First-principles data

1. YRb₂SbTe₄ (P2/m): DFT-PBEsol static k value 22
2. MgZn2Se3 (P63mc): DFT-PBEsol static k value 9
3. RhLiRbCsBr₆ (P3m1), -1.5% biaxial strain parallel to (11-20): DFT-PBEsol static k value 8
4. SnCdLiNaS₃Se (P1): DFT-PBEsol static k value 8
5. LiSr₂O₂Br (R-3m): DFT-PBEsol static k value 7
6. zinc monoselenide (ZnSe) (R3m), in the ZnS lattice: DFT-PBEsol static k value 9 [lab value: unstrained ZnSe (F-43m): static permittivity = 9.12 (300 K)]
7. BiBaK (F-43m): DFT-r2SCAN static k value 9
8. ZnZrF6 (R-3): r2SCAN+D3(BJ) static k value 8
9. GaAlB3N5 (R3m): DFT-PBEsol static k value 10
10. niobia (Nb₂O₅) (C2/m): r2SCAN+D3(BJ) static k value 69 [lab value: Nb2O5 (amorphous): static permittivity = 41.4 (ac value)]
11. SrCa3SiGeO8 (C2): DFT-PBEsol static k value 9
12. LiNbTeO6 (R3): DFT-PBEsol static k value 27